DFT results

AlGa2BN4 (Pm), biaxially strained by -3% in the (001) plane by PBEsol => longest N bond length in the first coordination shell 1.911 angstrom, strain perpendicular to the (001) plane 1.636 %
byströmite (magnesium antimonate), biaxially strained by +1.5% in the (001) plane by PET-OMat-S+D3(BJ) (machine-learned potential) => cell volume per atom 11.7 A^3/atom [expt.: unstrained MgSb2O6 (P42/mnm): volume = 10.97 Å³/atom (diffraction)]
CuPt (P4/mmm), at 6 GPa by r²SCAN => mean Fermi velocity ⟨vF⟩ 4.504 10⁵ m/s
SrCdF4 (strontium cadmium fluoride) (P4/nmm) by GLLB-SC => hole effective mass (harmonic mean over directions) 2.099 m_0
RuTiV2O8 (ruthenium titanium vanadium oxide) (Cm) by PBEsol => average distance from the Ru site to its 6 nearest neighbors 1.974 angstrom
ordered Ga0.5In0.5N (P3m1) by rSCAN (remark: doubtful: it includes the strain energy of another functional's geometry) => ΔEf -0.28 eV/atom
ordered VOCl0.5Br0.5, free-standing 2D crystal, +1.6% equibiaxial in-plane strain by PBE => magnetization M 0.67 μ_B/atom
MoO2, sheet, +1% biaxial strain in its plane by PBE => ionization energy 6.56 eV
ordered Ni2Ge0.75Si0.25 (Pmm2), +1.5% uniaxial deformation along [010] by r²SCAN => longest Ge bond length in the first coordination shell 2.634 angstrom, mean transverse strain ε_trans -0.322 %
ordered YIn0.5Ga0.5O3 (P-6m2) by LDA => electron band mass 0.36 m_0
ordered Ni2Ge0.5Sn0.5 (P-6m2), at p = 2.5 GPa by r²SCAN => lattice parameter a 4.110 angstrom, c-axis lattice parameter 5.106 angstrom, theoretical density 9.474 g/cm³, mean nearest-neighbour (NN) spacing 2.409 angstrom, minimum first-shell coordination distance d_min of Ni 2.373 angstrom, longest Ni bond length in the first coordination shell 2.712 angstrom
zirconium silicate (F-43m) by MACE-MPA-0 (machine-learned potential) => cell volume per atom 24.1 A^3/atom [expt.: ZrSiO4 (I41/amd): volume = 10.97 Å³/atom (diffraction)]
Mg4Se3S (Pm-3m), +3.6% shear strain between [001] and [110] by PBE0@PBE => calculated direct band gap 3.264 eV
SiGe (R3m), +1% biaxial strain in the (0001) plane, other dimensions held by PET-MAD-S 1.6 (machine-learned potential) => lowest zone-center optical phonon frequency (negative if imaginary) 100.8 cm⁻¹
intermetallic Pd3Ni4 (R-3m), ferromagnetic by PBE => N(E) within ~0.4 eV of EF 1.542 states/eV per atom, spin polarisation near the Fermi level -52.57 %, maximum local spin moment 0.754 μB
ordered Sn0.1Si0.4Ge0.5 (Imm2) by PBE => hole effective mass (harmonic mean over directions) 0.098 m_0
ordered InP0.25As0.5Sb0.25 (R3m) by PET-OMat-S (machine-learned potential) => lowest zone-center optical phonon frequency (negative if imaginary) 28.84 cm⁻¹
NaLaZr2O6 (sodium lanthanum zirconium oxide) (I-42m) by mBJ => calculated direct band gap 4.190 eV
ordered ZnS0.5Se0.5 (R3m) by PBE => energy relative to the P3m1 phase -1.47 meV atom⁻¹
InGaAlSb3 (indium gallium aluminum antimonide) (Imm2) by RPBE => calculated direct band gap 0.353 eV
face-centered cubic platinum, at p = 4 GPa by PBE => N(E) within ~0.2 eV of EF 1.796 states/eV per atom, mean Fermi velocity ⟨vF⟩ 4.258 10⁵ m/s
ordered Sc0.5In0.5N (R-3m) by PBE (remark: without LO-TO splitting) => highest Γ-point phonon frequency 564 cm⁻¹
cubic strontium stannate by PBE => calculated band gap Eg 1.45 eV [expt.: SrSnO3 (orthorhombic perovskite, Pnma): band gap = 4.27 eV (indirect)]
CaZnO2 (calcium zinc oxide) (C2/m) by LDA => calculated band gap Eg 2.57 eV
MoNbCN (P3m1), +0.5% uniaxial deformation along [0001] by PBEsol => cell volume per atom 10.3 A^3/atom
wurtzite zinc oxide (P6_3mc) by r²SCAN (remark: doubtful: it includes the strain energy of another functional's geometry) => energy relative to the P42/mnm phase -33.12 meV atom⁻¹
Pd6Ge2Si (P-62m), P-62m chemical order, 42% hetero-pairs by LDA => N(E) within ~0.4 eV of EF 0.234 states/eV per atom
ordered W0.2Mo0.8 (I4/mmm) by r²SCAN (remark: doubtful: it includes the strain energy of another functional's geometry) => ΔEf 0.37 eV/atom
wurtzite gallium arsenide (P6_3mc) by bond-order (force field) => transverse sound velocity vt of the polycrystalline aggregate 2.780 km/s, elastic Debye temperature θD 325.2 K [expt.: GaAs (F-43m): transverse speed of sound = 3.35 km/s (300 K); GaAs (zincblende, F-43m): Debye temperature = 344 K (300 K)]
CdLi2SiSe4 (I-4) by r²SCAN => ΔEf -0.97 eV/atom
MnP-type palladium monogermanide (Pnma), biaxially strained by -1% in the (010) plane by PBEsol => N(E) within ~0.2 eV of EF 0.279 states/eV per atom, strain energy Es 1.278 meV atom⁻¹, mean biaxial stress (tension positive) -1.332 GPa
YCaPS (P4/mmm), biaxially strained by -0.8% in the (100) plane by PBEsol => cell volume per atom 21.9 A^3/atom